Calculated properties

* trigonal MgYSiGe2 (P3m1, no. 156): r2SCAN calculated VBM–CBM gap 0.00 eV
* monoclinic Fr3AtI2Br3Cl3 (Cm, no. 8): r²SCAN+D3(BJ)-ATM (remark: doubtful: it includes the strain energy of another functional's geometry) formation energy from the elements -1.39 eV atom⁻¹
* orthorhombic intermetallic TaMoZnPt (Pmmm, no. 47): LDA mean density of states in a window of roughly ±0.2 eV centred on E_F 0.741 states/eV per atom, Fermi velocity averaged over the Fermi surface 3.989 10⁵ m/s
* tetragonal La2O2Se (lanthanum oxyselenide) (I4/mmm, no. 139), +1% (001) biaxial strain: MS1 V/N 21.0 Å³/atom [measured: unstrained La2O2Se (P-3m1): volume 20.44 Å³/atom (diffraction)]
* Ge3C (C2/m): optB86b-vdW calculated VBM–CBM gap 0.00 eV
* tetragonal CaHfN2 (calcium hafnium nitride) (I-42d, no. 122): r2SCAN harmonic mean of the directional hole effective masses 1.346 m_0
* orthorhombic intermetallic Sr2Pd2Ag (Immm, no. 71), applied [010]–[100] shear of +1.5%: TM mean density of states in a window of roughly ±0.2 eV centred on E_F 0.345 states/eV per atom, total energy per atom referenced to zero strain 0.688 meV atom⁻¹, τ_shear 0.602 GPa
* γ''-NbNi3, uniaxial ε_[110] = +1%, ε_⊥ = 0: PBEsol mean density of states in a window of roughly ±0.2 eV centred on E_F 0.423 states/eV per atom, Fermi velocity averaged over the Fermi surface 3.986 10⁵ m/s, total energy per atom referenced to zero strain 1.413 meV atom⁻¹, uniaxial stress (+ tensile, − compressive) 3.692 GPa
* rhombohedral intermetallic Zr2RuCo3 (R-3m, no. 166): PBEsol lowest optical phonon frequency at Γ (imaginary shown as negative) 73.99 cm-1
* rhombohedral ordered Mg0.8Zn0.2Te (R3m, no. 160): PBEsol calculated VBM–CBM gap 1.55 eV
* Ga5PAs4 (I-4m2): SCAN harmonic mean of the directional hole effective masses 0.114 m_0
* hexagonal LaZnAs (lanthanum zinc arsenide) (P63/mmc, no. 194): optPBE-vdW formation energy from the elements -0.83 eV atom⁻¹
* rhombohedral ordered GaAs0.8Sb0.2 (R3m, no. 160), constrained to the In5As4Sb lattice: r2SCAN calculated VBM–CBM gap 0.00 eV
* NaBaHgAs (F-43m): PET-OMAD-S (machine-learned potential) aggregate compressional wave velocity V_P 2.624 km s⁻¹, transverse wave speed c_T in a polycrystalline solid 1.202 km s⁻¹, θ_D from the mean sound velocity 132.7 K
* monoclinic intermetallic Ca2AuGa3 (Cm, no. 8), uniaxially strained by -2.4% along [001]: PBEsol V/N 20.3 Å³/atom
* rhombohedral LiRhSe2 (lithium rhodium selenide) (R-3m, no. 166): HSEsol calculated minimum direct band gap 1.800 eV, median photon energy of the optical transitions 3.555 eV
* hexagonal ZnCuP (zinc copper phosphide) (P-62m, no. 189): PBEsol mean density of states in a window of roughly ±0.2 eV centred on E_F 0.295 states/eV per atom
* hexagonal CoB (cobalt monoboride) (P63/mmc, no. 194): HISS lowest optical phonon frequency at Γ (imaginary shown as negative) 290.9 cm-1
* rhombohedral VMoC2 (vanadium molybdenum carbide) (R3m, no. 160): r2SCAN (ρλ)_ab 12.59 10⁻¹⁶ Ω m², ρλ product along [001] 7.313 10⁻¹⁶ Ω m²
* monoclinic SrNb2O6 (strontium metaniobate) (C2/m, no. 12): HSE06 cell length a 9.990 Å, b lattice parameter 3.857 Å, lattice parameter c 7.551 Å, mass density 4.641 g/cm3, nearest-neighbor distance averaged over all atoms 1.929 Å, β (conventional cell) 114.7 degrees [measured: SrNb2O6 (monoclinic, P21/c): density 5.11 g/cm³ (298 K)]
* Ti3NbPd2 (P4/mmm): r2SCAN V/N 16.1 Å³/atom
* Na2RuCl6 (R-3): PBEsol net magnetization 0.22 Bohr magnetons per atom
* rhombohedral Cd2Sn2S3Se (R3m, no. 160): PET-OMAD-S (machine-learned potential) formation energy from the elements -0.48 eV atom⁻¹
* Cu (copper), uniaxially strained by +1% along [110]: WC mean density of states in a window of roughly ±0.2 eV centred on E_F 0.301 states/eV per atom, Fermi velocity averaged over the Fermi surface 10.84 10⁵ m/s, Drude ħω_p (rms average over x, y and z) 9.017 eV, direction-averaged resistivity scaling figure of merit (ρ_0λ) 6.594 10⁻¹⁶ Ω m² [measured: unstrained Cu (Fm-3m): plasma energy 8.4 eV (300 K, infrared Drude fit)]